With PBE, we obtain for the (11-20) surface plane of trigonal GaAlAsSb (P3m1, trigonal) (10.6 Å thick) an ionisation energy of 4.9 eV.

Calculations on a neutral Al vacancy (site 2 of 3) in GaAl5As6 (Pmm2) (24-atom cell) with PBEsol yield a mean outward NN displacement Δr around the defect of -0.217 Å and a largest atomic shift in the host crystal of 0.305 Å.

Calculations on the (111) surface plane of β-plumbous fluoride (13.6 Å thick) with HSE06@PBE yield a theoretical lowest direct bandgap of 5.718 eV. Measurements on bulk PbF2 (cubic, Fm-3m) find a band gap of 5.0 eV.

Calculations on a neutral S-on-Mo antisite (S_Mo) in orthorhombic WMo2VS8 (Imm2, orthorhombic) (cell size N_atoms = 24) with r²SCAN+D3(BJ)-ATM yield a DOS within ~0.4 eV of E_F of 0.411 states/eV per atom.

With PET-MAD-S 1.6 (machine-learned potential), we obtain for scheelite-type yttrium vanadate a cell volume per atom of 12 Å³/atom. Experiment gives YVO4 (I41/amd) a volume of 13.28 Å³/atom (diffraction).

With PBE, we obtain for the (100) surface plane of monoclinic NaAg4Br5 (C2/m, monoclinic) (6.0 Å thick) an E_vac − E_CBM of 4.7 eV.

Calculations on tetragonal LiBGeO4 (I-4, tetragonal) with SevenNet-l3i5 (machine-learned potential) yield a cell volume per atom of 10 Å³/atom. Measurements on it find a volume of 9.99 Å³/atom (diffraction).

Calculations on Pd substituting for Ni in TiNiCu (I4mm) (1 in 9) with LDA yield a DOS within ~0.4 eV of E_F of 0.510 states/eV per atom.

Calculations on SnGe3 (P3m1) with r2SCAN yield a cell volume per atom of 26 Å³/atom.

Calculations on the (11-20) surface plane of rhombohedral ScZnAlO4 (R3m, rhombohedral) (6.5 Å thick) with PBEsol yield an E_vac − E_CBM of 2.8 eV.

With HSE06@PBE, we obtain for monoclinic BaNCSI (P21/m, monoclinic) a theoretical energy gap of 4.4 eV.

Calculations on hexagonal tin(IV) oxide (SnO2) (P63mc, hexagonal) with GLLB-SC (remark: doubtful) yield a direction-averaged hole mass m_h (harmonic mean) of 2.164 m0.

With PBE, we obtain for the (010) surface plane of ottemannite ditin trisulfide (Pnma, orthorhombic) (3.8 Å thick) an E_vac − E_CBM of 3.5 eV. In experiments on Sn2S3 (Pnma), the electron affinity is 3.56 eV (single crystal, 300 K, XPS and IPES).

With PBEsol+D3(BJ), we obtain for the neutral Ga vacancy (V_Ga) (site 1 of 8) in a sheet of ordered GaSe0.625S0.375 (32-atom supercell, referenced to the pure elements) (remark: doubtful: it includes the strain energy of another functional's geometry) a formation energy of 2.6 eV.

With PBEsol, we obtain for the (10-11) surface plane of rhombohedral GST-124 (GeSb2Te4) (R-3m, rhombohedral) (11.0 Å thick) a workfunction of 4.4 eV.

With PBE+D3(BJ), we obtain for a 2D slab of monoclinic TaWTe4 (Cm, monoclinic) (1 monolayer) an average nearest-neighbor distance ⟨d_NN⟩ of 2.741 Å, a vertical distance between the top and bottom atoms of 3.848 Å, a unit cell dimension a of 3.548 Å and a cell length b of 6.153 Å.

Calculations on monoclinic LaY3Sc4O12 (Pm, monoclinic) with PBEsol yield a mean bond length at the La site for 8-fold coordination of 2.573 Å and a mean bond length at the Y site for 8-fold coordination of 2.477 Å.

Calculations on a neutral Al vacancy (site 2 of 2) in dhcp Al (P63/mmc) (48-atom cell, from the pure elements) with PBE (remark: doubtful) yield a formation energy of 0.8 eV.

Calculations on a Mg substitutional on In (Mg_In) in Ti2InC MAX phase (site fraction 1/8) with r²SCAN+SOC (remark: doubtful: it includes the strain energy of another functional's geometry) yield a substitution energy E_sub of 0.8 eV.

Calculations on the (11-20) surface of 4H-ZnS (P63mc) (7.6 Å film) with LDA yield an E_vac − E_CBM of 3.6 eV. In the lab, ZnS (zincblende, F-43m) shows an electron affinity of 3.9 eV.

With PBEsol, we obtain for the neutral Ni vacancy (V_Ni) in tetragonal CaNi2P2 (I4/mmm, tetragonal) (cell size N_atoms = 25) a DOS within ~0.4 eV of E_F of 0.472 states/eV per atom.

With PBE, we obtain for the (010) surface of α-ZrSi (Pnma) (5.7 Å film) an E_surf of 1.8 J/m².

With PBEsol, we obtain for the neutral Rb vacancy (V_Rb) in monoclinic Rb2MnTe2 (C2/c, monoclinic) (cell size N_atoms = 30) a mean outward NN displacement Δr around the defect of 0.034 Å and a largest atomic shift in the host crystal of 0.205 Å.

Calculations on a Cu substitutional on Ni (Cu_Ni) in half-Heusler zirconium nickel stannide (F-43m, cubic) (25% Cu doping) with LDA (remark: doubtful) yield a total spin moment per cell of 0.006 μ_B and a largest local magnetic moment (spin contribution) of 0.001 μ_B.